First-principles data

Formula  Space group  System  Theory  Remark  Result  observed
CsCl-type RbI  -  at 1 GPa  GW (G₀W₀@PBE)  -  calculated band gap 5.38 eV  RbI (Fm-3m) at ambient pressure: optical gap = 5.7 eV (lowest absorption peak)
ThO2  P4_2/mnm, No. 136  -  r2SCAN meta-GGA  -  calculated band gap 4.72 eV  ThO2 (Fm-3m): band gap = 5.5 eV (approximate)
VH  Fm-3m  on the lattice of NiH  DFT (PBEsol)  without LO-TO splitting  highest zone-center phonon frequency 1371 cm⁻¹  -
LaB6  Pm-3m, No. 221  -  PBE+D3(BJ)  -  density of states within about 0.2 eV of the Fermi level 0.135 states/eV per atom  -